DFT results

LDA run on BaRbFe4As4 (barium rubidium iron arsenide) [No. 65], antiferromagnetic order between adjacent (001) planes finished: density of states at the Fermi level = 0.648 states/eV per atom, maximum local spin moment = 1.007 μB
RPBE run on bilayer Ruddlesden-Popper Sr3Mo2O7, -1% (001) biaxial strain finished: density of electronic states g(E) within roughly 0.4 eV on either side of the Fermi level = 0.389 states/eV per atom, mean in-plane stress σ∥ (positive = tensile) = -2.792 GPa
PET-OMat-S (machine-learned potential) run on GeHf5N8 [No. 166] finished: K0 = 203 GPa
PBEsol run on NbTi3Si4 (niobium titanium silicide) [No. 47], +2.4% (001) biaxial strain finished: lattice parameter a = 3.634 Å, b-axis lattice constant = 4.417 Å, c lattice constant = 7.387 Å, ρ_calc = 4.885 g/cm^3, average nearest-neighbor distance = 2.583 Å, minimum first-shell coordination distance d_min of Si = 2.564 Å
PET-OMat-S (machine-learned potential) run on FeNiB2 (iron nickel boride) [No. 74] finished: ΔEf = -0.30 eV atom⁻¹
B3PW91 run on InAlP2 (indium aluminum phosphide) [No. 115] finished: computed bandgap energy = 2.78 eV; vs lab value: Al0.5In0.5P (alloy, F-43m): smallest direct gap = 2.61 eV (film, 6e+17 carriers per cm³, p-type cladding layer in laser structure, photoreflectance)
PBEsol run on cubic barium titanate [No. 221], ε_biax = -2.4% in the (001) plane, all other strains zero (remark: without LO-TO splitting) finished: highest optical phonon frequency at Γ = 518 1/cm; vs lab value: unstrained BaTiO3 (P4mm): highest zone-centre phonon = 515 cm⁻¹ (single crystal, Raman)
revTPSS run on In4PAsSb2 [No. 8] (remark: doubtful) finished: density of electronic states g(E) within roughly 0.2 eV on either side of the Fermi level = 0.029 states/eV per atom
r²SCAN run on Ge7C [No. 12], +2.25% (001) biaxial strain finished: density of electronic states g(E) within roughly 0.4 eV on either side of the Fermi level = 0.095 states/eV per atom
EAM (force field) run on intermetallic PdNiCuAg [No. 8] finished: K0 = 139 GPa
LAK run on hafnium silicate [No. 119] finished: computed bandgap energy = 4.66 eV; vs lab value: HfSiO4 (amorphous): band gap = 6.0 eV
PBEsol run on ZrHfC2 [R-3m], on the lattice of ZrTaC2 finished: lowest zone-centre optic mode frequency (negative when imaginary) = 186.0 1/cm
PET-MAD-S 1.6 (machine-learned potential) run on GaIn3N4 (gallium indium nitride) [No. 156] finished: mean atomic volume = 14.5 Å3/atom
r²SCAN run on Ba2NbSnO6 [P4/mmm], at 10 GPa finished: density of electronic states g(E) within roughly 0.2 eV on either side of the Fermi level = 0.345 states/eV per atom
PBE run on NbW3C4 (niobium tungsten carbide) [No. 44] finished: mean atomic volume = 10.8 Å3/atom
PBEsol run on YSc4N5 (yttrium scandium nitride) [No. 166], -0.8% (10-10) biaxial strain finished: elastic strain energy = 2.377 meV atom⁻¹, mean in-plane stress σ∥ (positive = tensile) = -3.761 GPa
PET-OMat-S (machine-learned potential) run on Li2FeCoO4 (lithium iron cobalt oxide) [No. 10] finished: mean atomic volume = 8.4 Å3/atom
WC+SOC run on TiSnSSe3, sheet, +3% uniaxial strain along a shortest lattice vector finished: computed bandgap energy = 0.00 eV
PBE run on inverse spinel magnesium orthostannate [No. 74], +1.5% shear, axes [010] and [001] finished: electron effective mass = 0.30 m₀
PBE run on Lu4Cr3Ga16 [P4/mmm] finished: maximum local spin moment = 2.710 μB
SevenNet-0 (machine-learned potential) run on intermetallic Ru6Ir [No. 164], -0.8% (10-10) biaxial strain finished: mean atomic volume = 14.0 Å3/atom
EAM (force field) run on intermetallic ZrTaCu2 [No. 99] finished: mean atomic volume = 15.4 Å3/atom
SevenNet-l3i5 (machine-learned potential) run on intermetallic Cr3Mn3Ir2 [No. 187] finished: elastic stiffness c44 = 51.05 GPa
MACE-MPA-0 (machine-learned potential) run on Zr2SiPb [Pmn21], -3% uniaxial strain along [010], other dimensions held finished: elastic strain energy = 8.070 meV atom⁻¹, uniaxial tensile stress (negative in compression) = -4.272 GPa